{"formula": "Cs2AuF4", "sg": "I4/mmm", "xc": "PBEsol", "lattice constant a [Å]": 4.685, "lattice constant c [Å]": 13.79, "density [g/cm³]": 5.911, "mean distance to the nearest neighbour [Å]": 2.392}
{"formula": "tetragonal Ba2TiSnO6", "sg": "P4/mmm", "case": "at 4 GPa", "xc": "PBEsol", "lattice constant a [Å]": 5.689, "lattice constant c [Å]": 4.041, "density [g/cm³]": 6.822, "mean distance to the nearest neighbour [Å]": 2.153, "mean distance from the Ba site to its 12 nearest neighbours [Å]": 2.849}
{"formula": "monoclinic Ga4PAs2Sb", "sg": "Cm", "xc": "r²SCAN", "calculated smallest direct gap [eV]": 0.379}
{"formula": "IrO2", "sg": "P42/mnm", "case": "+2% uniaxial strain along [001], other dimensions held", "xc": "PBEsol", "density of states within about 0.2 eV of the Fermi level [states/eV per atom]": 0.481, "energy relative to the unstrained cell [meV/atom]": 8.565, "uniaxial stress, positive in tension [GPa]": 12.86}
{"formula": "orthorhombic Mn2FeNi3", "sg": "Pmmm", "case": "-1% uniaxial strain along [100]", "xc": "vdW-DF-cx", "density of states within about 0.2 eV of the Fermi level [states/eV per atom]": 1.245, "spin polarisation near the Fermi level [%]": 27.59, "largest spin moment on one atom [μB]": 2.354}
{"formula": "trigonal CuPt2Al", "sg": "P3m1", "case": "at 10 GPa", "xc": "PBEsol", "volume [Å³ per atom]": 13.4}
{"formula": "CaMnF4", "sg": "I4/mcm", "case": "+2.4% biaxial strain in the (001) plane", "xc": "PBEsol", "net magnetic moment [μB per atom]": 0.83}
{"formula": "VSeTe", "case": "two-dimensional (2D) nanosheet", "xc": "PBE", "net magnetic moment [μB per atom]": 0.31}
{"formula": "BaPbZr2O6", "sg": "Amm2", "case": "at 3 GPa", "xc": "r²SCAN", "remark": "doubtful", "shortest distance from Pb to its first shell of neighbours [Å]": 2.366, "longest distance from Pb to its first shell of neighbours [Å]": 2.366}
{"formula": "trigonal Ba2NiOsO6", "sg": "P-3m1", "xc": "PBE+U", "volume [Å³ per atom]": 13.8, "experiment": "volume 13.36 Å³/atom (diffraction)"}
{"formula": "trigonal TaSiC2", "sg": "P3m1", "xc": "PBEsol", "remark": "doubtful", "lattice constant c [Å]": 16.30}
{"formula": "CdBe4Se5", "sg": "I-4m2", "xc": "SevenNet-0+D3(BJ) (machine-learned potential)", "volume [Å³ per atom]": 18.8}
{"formula": "chalcopyrite ZnSnAs2", "sg": "I-42d", "case": "at 6 GPa", "xc": "r2SCANh", "calculated band gap [eV]": 1.06, "experiment": "ZnSnAs2 (chalcopyrite, I-42d) at ambient pressure: band gap 0.73 eV (at Γ)"}
{"formula": "tetragonal Al2Sn", "sg": "I4/mmm", "xc": "PBE", "density [g/cm³]": 4.600, "mean distance to the nearest neighbour [Å]": 2.916, "lattice constant a [Å]": 3.072, "lattice constant c [Å]": 13.21, "mean distance from the Sn site to its 12 nearest neighbours [Å]": 3.177}
{"formula": "MoWO6", "sg": "P4mm", "case": "-2.4% biaxial strain in the (001) plane, other dimensions held", "xc": "PBE0@PBE", "calculated band gap [eV]": 2.35}
{"formula": "cubic Fe5Ni3", "sg": "Im-3m", "xc": "LDA", "density of states within about 0.2 eV of the Fermi level [states/eV per atom]": 1.584, "spin polarisation near the Fermi level [%]": -76.62, "largest spin moment on one atom [μB]": 2.633}
{"formula": "hexagonal NaBeAs", "sg": "P6_3/mmc", "case": "started as P63mc", "xc": "PET-MAD-S 1.6 (machine-learned potential)", "volume [Å³ per atom]": 18.7, "experiment": "volume 18.85 Å³/atom (diffraction)"}
{"formula": "Al2CS", "sg": "R3m", "case": "-1.2% biaxial strain in the (0001) plane", "xc": "PBE", "lattice constant a [Å]": 3.415, "lattice constant c [Å]": 18.33, "density [g/cm³]": 2.638, "mean distance to the nearest neighbour [Å]": 2.035, "shortest distance from S to its first shell of neighbours [Å]": 2.310, "longest distance from S to its first shell of neighbours [Å]": 2.628}
{"formula": "trigonal MgZn2O3", "sg": "P3m1", "case": "on the lattice of CdZn2O3", "xc": "PBEsol", "elastic constant C13 [GPa]": 40.65, "elastic constant C33 [GPa]": 163.8, "elastic constant C44 [GPa]": 41.10, "Poisson's ratio (Hill average)": 0.261, "longitudinal speed of sound in a polycrystal [km/s]": 5.886, "transverse speed of sound in a polycrystal [km/s]": 3.346}
{"formula": "body-centered tetragonal ZnO", "xc": "PBE+D3(BJ)", "bulk modulus [GPa]": 124, "experiment": "ZnO (hexagonal, P63mc): bulk modulus 143 GPa (293 K, polycrystal average from single-crystal data)"}
{"formula": "cubic Au3Al", "sg": "Pm-3m", "xc": "PBEsol", "bulk modulus [GPa]": 161}
{"formula": "orthorhombic Nb2O5", "sg": "Pbam", "xc": "HSE06@PBE", "calculated smallest direct gap [eV]": 4.476, "experiment": "Nb2O5 (orthorhombic, Pbam): band gap 3.5 eV"}
{"formula": "tetragonal RbTi2CP", "sg": "P4mm", "xc": "PET-MAD-S 1.6 (machine-learned potential)", "bulk modulus [GPa]": 48}
{"formula": "trigonal In4TeSeS2", "sg": "P3m1", "xc": "PBE+D3(BJ)", "volume [Å³ per atom]": 29.0}